We ran PBEsol on Heusler HfAu2In and found that its ΔHf is -0.44 eV/atom.

When L12 Pt3Sn in #221 (P = 6 GPa) is calculated with SCAN, the atomic volume is 15.4 Å^3/atom. Experimentally, Pt3Sn (Pm-3m) at ambient pressure has a volume of 16.00 Å³/atom (diffraction).

We ran PBEsol on trigonal ZrNbC2 in #164 and found that its density of states within about 0.2 eV of the Fermi energy is 0.355 states/eV per atom, its mean Fermi velocity ⟨vF⟩ is 5.027 10⁵ m/s, its shear modulus (VRH average) is 138.8 GPa, its VRH Young's modulus is 350.7 GPa, its C11 is 447.9 GPa and its C12 is 135.5 GPa. In experiments on Zr0.5Nb0.5C (alloy, Fm-3m), the Young's modulus is 451 GPa (before irradiation).

When half-Heusler LiMgAs (P = 5 GPa) is calculated with PBEsol, the atomic volume is 17.9 Å^3/atom.

We ran PBEsol on NiSbS in P213 (remark: without LO-TO splitting) and found that its highest optical phonon frequency at Γ is 289 cm⁻¹.

We ran WC on rhombohedral boron subphosphide (B6P) in #166 (+2.4% isotropic strain within the (0001) plane) (remark: doubtful) and found that its directionally averaged hole effective mass (harmonic mean) is 0.701 m_0.

When rock-salt NaBr in Fm-3m is calculated with revTPSS, the effective mass of electrons is 0.33 m_0.

We ran PET-OMAD-S (machine-learned potential) on trigonal In2AlN3 in #156 and found that its B0 is 148 GPa.

When rock-salt barium monoselenide in #225 (-1% isotropic strain within the (001) plane) is calculated with SCAN, the strain energy Es is 2.834 meV/atom and the half-trace of the in-plane stress tensor (compression negative) is -1.070 GPa.

When hexagonal lanthanum monotelluride (LaTe) in #194 is calculated with PBEsol, the atomic volume is 33.3 Å^3/atom. Measurements on LaTe (Fm-3m) find a volume of 32.91 Å³/atom (diffraction).

We ran PET-MAD-S 1.6 (machine-learned potential) on trigonal AlBNP in #156 (+2.4% isotropic strain within the (0001) plane) and found that its Tr(κL)/3 at 300 K is 139.7 W m⁻¹ K⁻¹, its in-plane (⊥ c) lattice thermal conductivity at 300 K is 157.6 W m⁻¹ K⁻¹, its κL along the c axis at 300 K is 103.9 W m⁻¹ K⁻¹ and its directionally averaged lattice thermal conductivity at 300 K without isotope scattering is 142.6 W m⁻¹ K⁻¹.

When tetragonal lithium metaborate (LiBO2) in #122 (+0.75% isotropic strain within the (001) plane) is calculated with PW91, the strain energy Es is 0.470 meV/atom and the half-trace of the in-plane stress tensor (compression negative) is 1.657 GPa.

When tetragonal lead(II) hydride (PbH2) in #136 is calculated with PET-MAD-S 1.6 (machine-learned potential) (remark: doubtful: it relaxed to a cell whose proportions differ from the given one's by over 8%), the atomic volume is 16.3 Å^3/atom.

When LiGaGe in P63mc is calculated with PBEsol, the atomic volume is 16.9 Å^3/atom. As measured, LiGaGe (P63mc) has a volume of 17.07 Å³/atom (diffraction).

When hexagonal Ti2Ga in #194 (-4.5% isotropic strain within the (0001) plane) is calculated with r2SCAN, the basal-plane ρe-ph at 300 K is 62.08 μΩ·cm, the 300 K lattice-scattering resistivity along c is 38.88 μΩ·cm, the total EPC strength λ is 0.479 and the electron mean free path at 300 K is 2.818 nm.

We ran PET-OMat-S (machine-learned potential) on RbIn in Fd-3m and found that its atomic volume is 37.6 Å^3/atom.